Computed values

HfNbN2 (space group P-6m2) | SevenNet-l3i5 (machine-learned potential) | cell volume per atom: 11.4 Å³/atom
CaHMgN (space group I4₁md), (100)-plane biaxial strain: -0.75% | PBE+D3(BJ) | cell volume per atom: 12.8 Å³/atom
DyMn₂O₆Y (space group P3) | PBE+U | cell volume per atom: 12.9 Å³/atom
Hf₂O₁₀Zr₃ (space group I4/mmm), (001)-plane biaxial strain: +1.2% | MACE-MPA-0 (machine-learned potential) | cell volume per atom: 11.4 Å³/atom
Bi₂SnTe₄ (space group R-3m) | rev-vdW-DF2 | cell volume per atom: 34.1 Å³/atom
fluorite-type Al₂Cu, (111)-plane biaxial strain: -0.5% | DFT-LDA | cell volume per atom: 15.1 Å³/atom; vs measured: unstrained Al2Cu (I4/mcm): volume 14.96 Å³/atom (diffraction)
TiW5 (space group Cmmm), at 3 GPa | PET-MAD-S 1.6 (machine-learned potential) | cell volume per atom: 15.8 Å³/atom
tungsten(IV) sulfide (space group P6₃/mmc), (0001)-plane biaxial strain: -2.4% | PBE+D3(BJ) | cell volume per atom: 16.7 Å³/atom; vs measured: unstrained WS2 (P63/mmc): volume 17.68 Å³/atom (diffraction)
Ti5Sn3 (space group P63/mcm), +1.2% biaxial strain in the (0001) plane | PET-OMat-S (machine-learned potential) | cell volume per atom: 19.6 Å³/atom; vs measured: unstrained Ti5Sn3 (P63/mcm): volume 19.13 Å³/atom (diffraction)
MgO₄Y₂ (space group I4/mmm), under 4 GPa pressure | PET-OMat-S (machine-learned potential) | cell volume per atom: 11.9 Å³/atom
RuNi3SiGe3 (space group Pm) | MACE-MPA-0 (machine-learned potential) | cell volume per atom: 13.7 Å³/atom
Co₂NiS₂Sn₂ (space group C2/m), (001)-plane biaxial strain: -2.25% | MACE-MPA-0 (machine-learned potential) | cell volume per atom: 15.4 Å³/atom